Calculated properties

r2SCAN meta-GGA run on beta-lithium gallate finished: V/N = 10.8 Å³/atom; vs experiment: volume 10.75 Å³/atom (diffraction)
r²SCAN+D4 run on tungsten oxytetrafluoride (WOF4) (P-1, #2) finished: V/N = 14.1 Å³/atom; vs experiment: WOF4 (C2/m): volume 14.86 Å³/atom (diffraction)
LAK run on Mn3Si (Fm-3m) finished: V/N = 13.9 Å³/atom; vs experiment: volume 11.71 Å³/atom (diffraction)
rev-vdW-DF2 run on perovskite potassium magnesium fluoride finished: V/N = 12.9 Å³/atom; vs experiment: volume 12.70 Å³/atom (diffraction)
RPBE run on LiBa4Ga5Se12 (P-421c) finished: V/N = 30.2 Å³/atom; vs experiment: volume 27.35 Å³/atom (93 K, diffraction)
optB88-vdW run on PbCl2-type thorium disulfide finished: V/N = 22.6 Å³/atom; vs experiment: volume 22.25 Å³/atom (diffraction)
rev-vdW-DF2 run on α-tin monoxide (P4/nmm, #129) finished: V/N = 18.0 Å³/atom; vs experiment: volume 17.48 Å³/atom (diffraction)
r²SCAN+rVV10 run on rhombohedral perovskite cesium germanium bromide finished: V/N = 34.8 Å³/atom
BEEF-vdW run on Zn2Mo3O8 (P63mc, #186) finished: V/N = 11.4 Å³/atom; vs experiment: volume 11.00 Å³/atom (18 K, diffraction)
BEEF-vdW run on cadmium chloride (CdCl2) (R-3m, #166) finished: V/N = 27.5 Å³/atom; vs experiment: volume 24.94 Å³/atom (diffraction)
BLYP run on CrB-type niobium monoboride (Cmcm, #63) finished: V/N = 11.8 Å³/atom; vs experiment: volume 11.39 Å³/atom (diffraction)
rVV10 run on Bi6Cu3S10I (Pnma, #62) finished: V/N = 24.9 Å³/atom; vs experiment: volume 23.98 Å³/atom (296 K, diffraction)